Calculated properties

GGA-PBEsol gives La3Tl (Pm-3m) (+0.5% biaxial strain in the (001) plane) a mean atomic volume of 30.8 Å^3/atom. In the lab, unstrained La3Tl (Pm-3m) shows a volume of 32.39 Å³/atom (diffraction).